With PBEsol, we obtain for Zn2PN3 [Cmc21] (-1% biaxial strain in the (010) plane) a cell volume per atom of 10.3 Å³ per atom. Calculations on ordered Cd0.25Hg0.25Zn0.5Te [P-4m2] with PBEsol+D3 yield a cell volume per atom of 29.7 Å³ per atom. Calculations on ScZrRuCo [P4mm] (+2.4% biaxial strain in the (100) plane) with PET-OMat-S (machine-learned potential) yield a cell volume per atom of 17.0 Å³ per atom. Calculations on SrCu2Si2 [Fmmm] with PET-OMAD-S (machine-learned potential) yield a cell volume per atom of 16.8 Å³ per atom. Measurements on SrCu2Si2 (I4/mmm) find a volume of 17.64 Å³/atom (diffraction). Calculations on K2FCl [R-3m] with r²SCAN yield a cell volume per atom of 24.3 Å³ per atom. Calculations on GaSb2O4Br [P4/mmm] with PBEsol yield a cell volume per atom of 14.6 Å³ per atom. With PBEsol, we obtain for Sr2ScO3Cl [P4/nmm] (-3% uniaxial deformation along [110]) a cell volume per atom of 16.2 Å³ per atom. With rev-vdW-DF2, we obtain for AsSeBr [P2_1/m] a cell volume per atom of 26.9 Å³ per atom. With r²SCAN, we obtain for ordered Ti2CGe0.5Sn0.5 [P-6m2] a cell volume per atom of 14.1 Å³ per atom. Calculations on fluorite-type PbO2 with SevenNet-l3i5 (machine-learned potential) yield a cell volume per atom of 13.2 Å³ per atom. In experiments on PbO2 (P42/mnm), the volume is 13.88 Å³/atom (diffraction). With r²SCAN, we obtain for Zn2SiO4 [I-42m] (at 12 GPa) a cell volume per atom of 11.2 Å³ per atom. As measured, Zn2SiO4 (R-3) at ambient pressure has a volume of 12.52 Å³/atom (diffraction). With HSE06, we obtain for Lu4S4TeSe [C2/m] a cell volume per atom of 27.3 Å³ per atom. With PBEsol+D3, we obtain for ZnSnSb2 [I-42d] (under biaxial strain of +1.5% in the (110) plane) a cell volume per atom of 31.6 Å³ per atom. With PET-OMat-S (machine-learned potential), we obtain for VPd5 [Cmmm] a cell volume per atom of 14.9 Å³ per atom. Calculations on ZrNb2C [Cmmm] with PET-OMat-S (machine-learned potential) yield a cell volume per atom of 16.5 Å³ per atom. Calculations on ordered ZnS0.5Se0.5 [P3m1] (under biaxial strain of +0.5% in the (0001) plane) with r²SCAN yield a cell volume per atom of 21.3 Å³ per atom.